GGA-PBE predicts that CdS$_{3}$Zn$_{2}$ in Imm2, no. 44 has a cell volume per atom of 22.0 Å^3/atom.
GGA-PBE gives Ga6AlN7 in C2/m a cell volume per atom of 9.5 Å^3/atom.
GGA-PBE gives Ni$_{2}$SiTa$_{3}$ in Fd$\bar{3}$m, no. 227 a cell volume per atom of 14.6 Å^3/atom.
optB88-vdW gives ClNbSb in R3m, no. 160 a cell volume per atom of 23.6 Å^3/atom.
PET-OMat-S+D3(BJ) (machine-learned potential) gives YTaBr7Cl in No. 1 (ε_biax = +1.2% in the (100) plane) a cell volume per atom of 32.7 Å^3/atom.
r²SCAN gives Co$_{9}$NbTa$_{2}$ in P$\bar{3}$m1, no. 164 (under an applied pressure of 2.5 GPa) a cell volume per atom of 11.6 Å^3/atom.
GGA-PBEsol gives FeO$_{6}$Sn$_{2}$Ta in P4/mmm, no. 123 a cell volume per atom of 12.3 Å^3/atom.
PET-OMAD-S (machine-learned potential) gives HgKSb in P6$_{3}$/mmc, no. 194 (-1.5% strain applied along the [1$\bar{1}$00] axis) a cell volume per atom of 33.5 Å^3/atom.
rigid-ion Morse (force field) gives theta-Al$_{2}$O$_{3}$ a cell volume per atom of 8.9 Å^3/atom. As measured, it has a volume of 9.37 Å³/atom (diffraction).
PBE+D3(BJ) gives Sb$_{3}$ScSe$_{4}$Te$_{2}$ in R3m, no. 160 (+1% strain applied along the [0001] axis) a cell volume per atom of 27.3 Å^3/atom.
r²SCAN gives C$_{3}$Hf$_{8}$N$_{3}$ in C2/m, no. 12 (ε$_{biax}$ = -2% in the (001) plane) a cell volume per atom of 13.3 Å^3/atom.
MACE-MPA-0 (machine-learned potential) predicts that KLiO$_{6}$Ta$_{2}$ in Pmm2, no. 25 has a cell volume per atom of 13.0 Å^3/atom.
GGA-PBEsol gives HfZr2GeO8 in P-42m (at 7.5 GPa) a cell volume per atom of 10.3 Å^3/atom.
PBE+U predicts that CoCu$_{2}$F$_{14}$Zr$_{2}$ in C2/m, no. 12 has a cell volume per atom of 14.1 Å^3/atom.
GGA-PBEsol predicts that Na4AsF in R-3m has a cell volume per atom of 20.3 Å^3/atom.
MACE-MPA-0+D3(BJ) (machine-learned potential) gives cuprite-type Ag$_{2}$O a cell volume per atom of 18.1 Å^3/atom. In experiments on it, the volume is 17.98 Å³/atom (diffraction).
PET-MAD-S 1.6 (machine-learned potential) predicts that OsSeTe in Pmn2$_{1}$, no. 31 has a cell volume per atom of 21.0 Å^3/atom.
r²SCAN predicts that AlB$_{2}$In$_{3}$Sb$_{6}$ in C222, no. 21 has a cell volume per atom of 27.8 Å^3/atom.
PBE+rVV10L gives O$_{4}$SiTi in F$\bar{4}$3m, no. 216 a cell volume per atom of 20.9 Å^3/atom.
PBE+D3(BJ) gives S$_{8}$Ta$_{3}$W in Imm2, no. 44 (ε$_{biax}$ = +2.4% in the (010) plane) a cell volume per atom of 18.8 Å^3/atom.
vdW-DF-cx predicts that CdHgSSe in R3m, no. 160 (ε$_{biax}$ = -1.5% in the (0001) plane) has a cell volume per atom of 26.2 Å^3/atom.
GGA-PBE gives Co$_{3}$Fe$_{4}$Ni in Cmmm, no. 65 (-1.5% strain applied along the [010] axis) a cell volume per atom of 11.5 Å^3/atom.
rev-vdW-DF2 gives hexagonal BN (ε$_{biax}$ = -3% in the (0001) plane) a cell volume per atom of 8.4 Å^3/atom. As measured, unstrained BN (P63/mmc) has a volume of 9.04 Å³/atom (diffraction).
GGA-PBEsol predicts that Al$_{2}$Cu in I4/mmm, no. 139 has a cell volume per atom of 14.3 Å^3/atom. As measured, Al2Cu (I4/mcm) has a volume of 14.96 Å³/atom (diffraction).
PBE+D3 predicts that S$_{3}$SeSn$_{2}$ in Cm, no. 8 (ε$_{biax}$ = -0.75% in the (100) plane) has a cell volume per atom of 24.0 Å^3/atom.
SevenNet-0 (machine-learned potential) gives Co$_{2}$CuTa in P4/mmm, no. 123 (remark: doubtful: it relaxed to a cell whose proportions differ from the given one's by over 8%) a cell volume per atom of 12.4 Å^3/atom.
GFN1-xTB (tight binding) gives Pb4SnSe5 in I4/mmm (+1.6% biaxial strain in the (001) plane) a cell volume per atom of 26.0 Å^3/atom.
PET-OMat-S (machine-learned potential) gives BiPSe$_{4}$ in Cm, no. 8 a cell volume per atom of 35.4 Å^3/atom.
r²SCAN gives GaInO$_{3}$ in P6$_{3}$/mmc, no. 194 a cell volume per atom of 11.7 Å^3/atom. As measured, it has a volume of 11.42 Å³/atom (diffraction).
GFN1-xTB (tight binding) gives SiSn in P$\bar{6}$m2, no. 187 a cell volume per atom of 27.3 Å^3/atom.
r²SCAN gives CsKAgAuCl6 in F-43m a cell volume per atom of 26.6 Å^3/atom.
PET-OMAD-S (machine-learned potential) gives Ag$_{2}$MgSc in Fm$\bar{3}$m, no. 225 a cell volume per atom of 18.4 Å^3/atom.